DFT results

tetragonal GeSi2 (I41/amd) (at 0.5 GPa) was studied in GFN1-xTB (tight binding), where its calculated direct band gap equals 0.157 eV.

tetragonal Zr2GeTiO8 (I-4) was studied in N12, where its calculated direct band gap equals 3.422 eV.

rhombohedral B6C (R-3m) was studied in HSE06 (remark: doubtful), where its calculated direct band gap equals 0.287 eV.

W3MoSe2Te6 (P3m1) (+2.4% uniaxial strain along [1-100], other dimensions held) was studied in r2SCAN+rVV10, where its calculated direct band gap equals 0.251 eV.

Within TPSSh, rhombohedral ordered AlAs0.5Sb0.5 (R3m) (+3% strain applied along the [0001] axis) is found to have a calculated direct band gap of 1.081 eV.

rhombohedral ordered In0.25Ga0.75N (R3m) (shear strain of +2.25% between the [1-100] and [11-20] directions) was studied in GW (G0W0 from r2SCAN), where its calculated direct band gap equals 1.583 eV. As measured, In0.25Ga0.75N (alloy, wurtzite, P63mc) has a band gap of 2.71 eV (film, spectroscopic ellipsometry).

Within r²SCAN, cubic Ca2ScAuO6 (Fm-3m) is found to have a calculated direct band gap of 2.166 eV.

Within LDA (VWN), monoclinic SrSnSe2 (Cm) is found to have a calculated direct band gap of 0.537 eV.

Within r2SCAN+rVV10, trigonal Pb2CdI6 (P-31m) (at 3 GPa) is found to have a calculated direct band gap of 2.639 eV.

triclinic ZnInGaSe2STe (P1) was studied in HISS, where its calculated direct band gap equals 2.509 eV.

CsIO3 (Pmn21) was studied in PBE0-1/3+SOC, where its calculated direct band gap equals 5.821 eV. Measurements on CsIO3 (R3m) find a band gap of 4.2 eV (powder).

tetragonal B2NP (P-4m2) was studied in TPSSh, where its calculated direct band gap equals 1.115 eV.